Simulation summary

Task: estimate the GFN1-xTB (tight binding) result for WMoS4 (space group P-6m2) (+2% uniaxial strain along [11-20]) (remark: doubtful: it relaxed to a cell whose proportions differ from the given one's by over 8%).
Answer: conduction-band effective mass 0.83 m0

Task: estimate the HSE06 result for a 2D form of hafnium molybdenum sulfide HfMoS$_4$ (remark: doubtful).
Answer: total magnetic moment per atom 0.3 μ_B/atom

Q: What does PET-OMAD-S (machine-learned potential) give for the sodium lithium indium phosphide Na$_2$LiInP$_2$ (space group P$\bar{4}$m2, #115)?
A: The bulk modulus K is 39 GPa.

When unstrained AgAlO2 (3-layer polytype, R-3m) is measured, the highest zone-centre phonon is 711 cm⁻¹ (powder, Raman).
Q: What does PBEsol give for 2H-silver aluminate ((0001) plane strained biaxially by +4.5%) (remark: without LO-TO splitting)?
A: The top zone-centre optical mode is 729 1/cm.

Task: estimate the r²SCAN result for tetragonal yttrium dicarbide (space group I4/mmm, #139) (remark: without LO-TO splitting).
Answer: top zone-centre optical mode 1680 1/cm

Task: estimate the r²SCAN result for the lithium silver palladium hydride LiAg$_3$Pd$_2$H$_4$ (space group Amm2, #38) (uniaxial strain ∥ [100]: +2%).
Answer: cell parameter a 4.660 Å, length of lattice vector b 4.556 Å, unit-cell parameter c 10.65 Å, density ρ 8.043 g/cm³, ⟨d$_{NN}$⟩ 1.808 Å and minimum distance from Pd to its nearest neighbors 1.676 Å

Q: What does r²SCAN give for lead diselenite (space group P2$_1$/c, #14)?
A: The minimum distance from Se to its nearest neighbors is 1.670 Å and the distance from selenium to the furthest atom in its first coordination sphere is 1.855 Å.

Q: What does Tersoff (force field) give for α-quartz silica (space group P3$_2$21, #154) (uniaxial strain ∥ [1$\bar{1}$00]: +1.5%)?
A: The elastic strain energy is 0.763 meV per atom and the uniaxial normal stress (compression negative) is 1.215 GPa.

Experimentally, CuAl2 (I4/mcm) has a volume of 14.96 Å³/atom (diffraction).
Task: estimate the LDA result for copper dialuminide (space group Cmmm, #65).
Answer: atomic volume 14 Å^3/atom

Task: estimate the PET-OMAD-S (machine-learned potential) result for SbNb$_2$AsO$_{10}$ (space group Pm, #6).
Answer: atomic volume 13 Å^3/atom

Q: What does HSE06@PBE give for Cd3HgZn2Te6 (space group P3m1) (at 4.5 GPa)?
A: The calculated band gap E$_g$ is 1.3 eV.

Task: estimate the r²SCAN result for the strontium calcium ruthenium oxide SrCaRu$_2$O$_6$ (space group Imm2, #44) (uniaxial strain ∥ [100]: +2%).
Answer: total magnetic moment per atom 0.4 μ_B/atom

Task: estimate the PBE0@PBE result for the potassium lanthanum tin oxide KLaSn$_2$O$_6$ (space group P4/mmm, #123) (starting from the P4/mmm structure).
Answer: calculated band gap E$_g$ 3.9 eV

Task: estimate the PBE+rVV10L+U result for TiSi3O8 (space group C2).
Answer: conduction-band effective mass 5.71 m0

Q: What does PBE give for DyNi2Ga3 (space group P6/mmm)?
A: The cell parameter a is 9.001 Å and the unit-cell parameter c is 4.064 Å.

Q: What does PBEsol give for ZnHgSeTe (space group R3m) (-4.5% biaxial strain in the (10-10) plane, other dimensions held)?
A: The ⟨d$_{NN}$⟩ is 2.514 Å, the minimum distance from Zn to its nearest neighbors is 2.462 Å and the distance from zinc to the furthest atom in its first coordination sphere is 2.565 Å.

Task: estimate the PBEsol result for SnGe3Te4 (space group Cm) (+2.4% biaxial strain in the (001) plane).
Answer: elastic strain energy 6.186 meV per atom and ⟨σ$_∥$⟩ (tension positive) 1.517 GPa

Experiment gives unstrained Co3S4 (Fd-3m) a volume of 14.84 Å³/atom (diffraction).
Task: estimate the MACE-MPA-0 (machine-learned potential) result for spinel tricobalt tetrasulfide ((001) plane strained biaxially by +0.75%).
Answer: atomic volume 14 Å^3/atom

Q: What does r2SCAN+rVV10+SOC give for ordered Hf$_{0.4}$Zr$_{0.6}$N (space group R$\bar{3}$m, #166) (remark: doubtful: it includes the strain energy of another functional's geometry)?
A: The enthalpy of formation is -2.0 eV per atom.

Q: What does PBEsol give for intermetallic Ru$_4$Ir (space group Cm, #8) (uniaxial strain ∥ [010]: -1.5%)?
A: The atomic volume is 13 Å^3/atom.

Q: What does HSE06@PBE give for Ge$_2$NPO (space group Cc, #9) ((001) plane strained biaxially by +3.6%)?
A: The calculated band gap E$_g$ is 3.0 eV.

Task: estimate the SevenNet-l3i5 (machine-learned potential) result for ScAlSi2O7 (space group C2) (+0.75% biaxial strain in the (100) plane).
Answer: elastic strain energy 0.912 meV per atom and ⟨σ$_∥$⟩ (tension positive) 1.815 GPa

Task: estimate the rev-vdW-DF2 result for h-boron nitride ((0001) plane strained biaxially by -2.25%).
Answer: conduction-band effective mass 0.52 m0

Measurements on ZnTiO3 (R-3) find a formation enthalpy of -309.1 kcal/mol (298 K).
Task: estimate the PBE result for LiNbO3-type zinc metatitanate (remark: doubtful: it includes the strain energy of another functional's geometry).
Answer: enthalpy of formation -2.3 eV per atom

Task: estimate the r²SCAN result for the tungsten vanadium oxide WV$_3$O$_8$ (space group C2/m, #12).
Answer: electronic density of states near the Fermi level (within about 0.4 eV) 0.364 states/eV per atom, spin polarization near the Fermi level 97.60 % and largest local spin magnetic moment μ$_{spin}$ 1.623 Bohr magnetons

Task: estimate the PBEsol result for ordered Ga$_{0.5}$Al$_{0.5}$P (space group R3m, #160).
Answer: bulk modulus K 86 GPa

Q: What does MACE-MPA-0 (machine-learned potential) give for ordered AlP$_{0.5}$Sb$_{0.5}$ (space group R3m, #160) ((0001) in-plane biaxial strain of +1%, no out-of-plane cell relaxation)?
A: The elastic strain energy is 2.404 meV per atom and the ⟨σ$_∥$⟩ (tension positive) is 1.525 GPa.

Task: estimate the rev-vdW-DF2 result for carbon (space group R$\bar{3}$m, #166) ((0001) plane strained biaxially by +1.2%).
Answer: lattice strain Δd/d$_0$ of the (0001) planes 0.323 %

Task: estimate the GFN1-xTB (tight binding) result for a 2D form of MoSSe.
Answer: conduction-band effective mass 0.56 m0

Q: What does rev-vdW-DF2 give for a sheet of GeSb2Te4 (remark: doubtful)?
A: The electron affinity χ is 4.1 eV.

Q: What does SCAN give for Ruddlesden-Popper Sr2ZrO4 (space group I4/mmm)?
A: The calculated band gap E$_g$ is 3.7 eV.

Task: estimate the PBE result for Co3ZnN (space group Pm-3m) (no spin).
Answer: electronic density of states near the Fermi level (within about 0.4 eV) 1.249 states/eV per atom and E − E(FM start) 39.13 meV per Co atom